Calculated properties

Cu2ScAlSe4 (I-42m)
functional: TASK
theoretical smallest direct gap: 1.862 eV

GaInSSe (P3m1), +0.75% biaxial strain in the (0001) plane
functional: CAM-B3LYP
theoretical smallest direct gap: 3.679 eV

BaAgAuS2 (Cmme)
functional: B1WC
theoretical smallest direct gap: 1.677 eV

ZnCdSi2SbP3 (P1), at 8 GPa
functional: HSE
theoretical smallest direct gap: 1.445 eV

ZnHg2CdTe4 (P-4m2), +1% biaxial strain in the (110) plane
functional: evGW0@r²SCAN
theoretical smallest direct gap: 0.676 eV

In2TlNaCl4 (P2/m)
functional: HSE
theoretical smallest direct gap: 2.177 eV

AuIrO2 (P63/mmc), on the lattice of AuAlO2
functional: HSE
theoretical smallest direct gap: 2.614 eV

AuYSe2 (R-3m), on the lattice of YAuS2
functional: GGA-PBEsol
theoretical smallest direct gap: 2.120 eV

AlGaBaSe4 (P4/nbm), -0.75% biaxial strain in the (001) plane
functional: r²SCANh
theoretical smallest direct gap: 3.212 eV

Hg3S2Se (Cmc2_1)
functional: HSEsol
theoretical smallest direct gap: 0.170 eV

In3AlP2Sb2 (Pmm2), on the lattice of In3AlP2As2
functional: HSE
theoretical smallest direct gap: 1.138 eV

PbAgBr3 (Pm)
functional: r²SCAN+rVV10
theoretical smallest direct gap: 2.656 eV

BaYO2Cl (P4mm)
functional: TASK
theoretical smallest direct gap: 5.356 eV

Ca3AsClBr2 (P4/mmm)
functional: WC
theoretical smallest direct gap: 1.589 eV

In2Cd2Zn3S8 (F222)
functional: HSEsol
theoretical smallest direct gap: 2.324 eV

AlCdPS (R3m)
functional: HSE
theoretical smallest direct gap: 2.812 eV

MgBa2N6C6O6 (R-3)
functional: HSE
theoretical smallest direct gap: 5.747 eV

Zn5MgS4Se2 (P3m1), -1% biaxial strain in the (0001) plane
functional: r²SCAN
theoretical smallest direct gap: 2.204 eV

TeSe2 (C2), at 2 GPa
functional: DFT-LDA
theoretical smallest direct gap: 0.238 eV

CsKBr2 (Fm-3m)
functional: WC+SOC
theoretical smallest direct gap: 3.936 eV

hexagonal lithium peroxide (P6_3/mmc), +0.8% biaxial strain in the (10-10) plane
functional: HSE
theoretical smallest direct gap: 4.168 eV
observed: unstrained LiO (P63/mmc): optical gap = 3.0 eV (powder, 295 K, UV/Vis diffuse reflectance)

AlGa4YAs6 (P3m1)
functional: r²SCANh
theoretical smallest direct gap: 1.362 eV

wurtzite BeS (P63mc), at 8 GPa
functional: mBEEF
theoretical smallest direct gap: 5.902 eV

disilicon dinitride oxide (Cmc2_1), -0.8% biaxial strain in the (100) plane
functional: r²SCAN+D3(BJ)-ATM
theoretical smallest direct gap: 5.779 eV